formula & symmetry & system & theory & remark & result & expt. \\
\hline
brucite-type H$_{2}$NiO$_{2}$ & - & neutral $\mathrm{V_{Ni}}$, (0001)-oriented, in-plane biaxial strain of +0.75%, supercell size 45 atoms & r2SCAN+rVV10 & - & total spin moment m$_{s}$ of the cell 14 μB; largest single-site spin moment (m$_{max}$) 1.658 μB & - \\
TaAsCl & No. 160 & - & revPBE & - & D(E) averaged from about 0.2 eV below to about 0.2 eV above E$_{F}$ 0.509 states/eV per atom; avg. Fermi velocity v$_{F}$ 3.806 10⁵ m/s & - \\
Ga$_{3}$In$_{2}$As$_{5}$ (1 0 0) & No. 5 & 18.5 Å thick film & GGA-PBEsol & - & E$_{surf}$ 0.83 J/m^2 & - \\
ZnTe (1 1 0) & - & 17.5 Å thick film & GGA-PBEsol & doubtful: it includes the strain energy of another functional's geometry & E$_{surf}$ 0.34 J/m^2 & surface energy = 0.56 J/m² ((110) face, fracture energy, fracture experiments) \\
Mo4S4Se3Te & P3m1 & Bi substituting for Mo (site 1 of 4), 1 in 12 & DFT-LDA & - & theoretical energy separation between the highest filled and lowest empty states 0.000 eV & - \\
alpha-cristobalite SiO$_{2}$ & No. 92 & - & HSE06@PBE & - & theoretical smallest direct gap 7.264 eV & SiO2 (P42/mnm): optical gap = 8.75 eV (single crystal, 290 K, optical absorption threshold) \\
SnSiO$_{4}$ (1 0 0) & No. 113 & 9.1 Å thick film & r2SCAN meta-GGA & - & electron affinity (EA) 5.05 eV & - \\
ZnMgO$_{2}$ & No. 59 & $\mathrm{F_{O}}$ (next to 2 Mg and 4 Zn), -2% (010) epitaxial strain, dopant fraction 1/16 & GGA-PBEsol & - & a-axis lattice constant 2.948 angstrom; lattice parameter b 4.407 angstrom; c-axis length 5.867 angstrom; average bond length at the dopant site (6 nearest neighbors) 2.214 angstrom; relative change in volume per atom 1.965 % & - \\
Cd$_{2}$MgSe$_{3}$ & No. 156 & $\mathrm{I_{Se}}$ (next to 4 Cd), substituted fraction x = 1/12 & GGA-PBE & - & a-axis lattice constant 4.394 angstrom; c-axis length 10.77 angstrom; average bond length at the dopant site (4 nearest neighbors) 3.051 angstrom; relative change in volume per atom 4.093 % & - \\
WMoSe2Te2 & Pm & Sb substituting for Se (site 3 of 4), 25% Sb & r2SCAN+rVV10 & - & D(E) averaged from about 0.4 eV below to about 0.4 eV above E$_{F}$ 0.353 states/eV per atom & - \\
TiLiO$_{2}$ (0 0 1) & No. 141 & 4.2 Å thick film & r2SCAN meta-GGA & - & mean NN distance 2.011 angstrom; extent of the slab's atomic coordinates along the surface normal 2.176 angstrom; minimum atomic pair distance r$_{min}$ 1.998 angstrom & - \\
Ba$_{2}$SiGeO$_{6}$ & No. 4 & - & MACE-MPA-0 (machine-learned potential) & - & bulk modulus B 51 GPa & - \\
beta-AlCo (1 1 0) & - & 16.2 Å thick film & GGA-PBE & - & E$_{surf}$ 2.12 J/m^2 & - \\
AlAg3 & Pm-3m & - & GGA-PBE & - & D(E) averaged from about 0.4 eV below to about 0.4 eV above E$_{F}$ 0.302 states/eV per atom; arithmetic mean of the Voigt and Reuss shear moduli 28.10 GPa; Hill-averaged Young's modulus 76.85 GPa; isotropic Poisson ratio (VRH) 0.368; polycrystalline longitudinal sound velocity 3.975 km s⁻¹; transverse sound velocity v$_{t}$ of the polycrystalline aggregate 1.818 km s⁻¹ & - \\
CaGaGeH & P3m1 & (11-20) surface, 6.2 Å film & DFT-LDA & - & electron affinity (EA) 3.79 eV & - \\
LuY$_{2}$LaO$_{6}$ (11-20) & No. 156 & 5.5 Å thick film & r2SCAN meta-GGA & - & electron affinity (EA) 1.12 eV & - \\
SnGe4 & Cm & Sb substituting for Sn (site 2 of 2), 1 in 6 & GGA-PBEsol & - & D(E) averaged from about 0.4 eV below to about 0.4 eV above E$_{F}$ 0.141 states/eV per atom & - \\
Si5C & I-4m2 & B substituting for C, 1 in 5 & GGA-PBEsol & - & substitutional energy -0.74 eV & - \\
NiWO4 & P2/c & (001) surface, 7.4 Å film & GGA-PBEsol & - & electron affinity (EA) 6.04 eV & - \\
AlIn$_{2}$ScO$_{6}$ & No. 146 & neutral $\mathrm{V_{In}}$ (site 2 of 2), pure-element reservoirs, 40-atom supercell & optB88-vdW & doubtful: it includes the strain energy of another functional's geometry & defect formation enthalpy ΔH$_{f}$ 7.86 eV & - \\
Li3TlTe2Se & P4/mmm & - & GGA-PBE & - & atomic volume 29.1 Å3/atom & - \\
LiNbO3-type TiZnO$_{3}$ (11-20) & - & 5.1 Å thick film & rigid-ion Morse (force field) & - & E$_{surf}$ 1.64 J/m^2 & - \\
PbYPS (1 1 0) & No. 123 & 11.6 Å thick film & rev-vdW-DF2 & doubtful: it includes the strain energy of another functional's geometry & E$_{surf}$ 0.63 J/m^2 & - \\
beta-Si3N4 & P63/m & (0001) surface, 4.4 Å film & HSE06@PBE & - & electron affinity (EA) 4.15 eV & Si3N4 (amorphous): electron affinity = 2.1 eV \\
MgAg3 & I4/mmm & - & GGA-PBE & doubtful: it includes the strain energy of another functional's geometry & ΔE$_{f}$ -0.15 eV atom⁻¹ & - \\
Al$_{4}$Co$_{3}$ (0 0 1) & No. 12 & 13.5 Å thick film & GGA-PBEsol & - & D(E) averaged from about 0.2 eV below to about 0.2 eV above E$_{F}$ 0.983 states/eV per atom & - \\
HgCd$_{2}$S$_{2}$Se & No. 156 & neutral $\mathrm{Hg_{Cd}}$ (next to 1 S and 3 Se), pure-element reservoirs, 24-atom supercell & SevenNet-0 (machine-learned potential) & - & defect formation enthalpy ΔH$_{f}$ 0.92 eV & - \\
CuCrSe2 & R3m & (11-20) surface, 7.3 Å film & r2SCAN meta-GGA & - & magnetic moment 0.75 μB/atom & - \\
Al$_{5}$PAs$_{4}$ (1 0 0) & No. 119 & 4.0 Å thick film & DFT-LDA & - & IP 5.68 eV & - \\
Hf$_{3}$S$_{5}$Se & No. 8 & 2D form, 2L & GLLB-SC & - & theoretical smallest direct gap 1.961 eV & bulk Hf3S5Se (alloy, P-3m1): band gap = 1.73 eV (300 K, optical absorption edge) \\
WS3 & P4/ncc & sheet, 2 layers & HSE06@PBE & - & theoretical smallest direct gap 1.577 eV & - \\
SiSn (0001) & No. 194 & 20.7-Å-thick slab passivated with hydrogen & PBE+D3 & - & electron affinity (EA) 4.05 eV & - \\